Calculated properties

Formula & experimental value & Functional & Average volume per atom [Å³/atom] \\
\hline
niobium (Nb) & volume = 18.07 Å³/atom (diffraction) & GFN1-xTB (tight binding) & 19.1 \\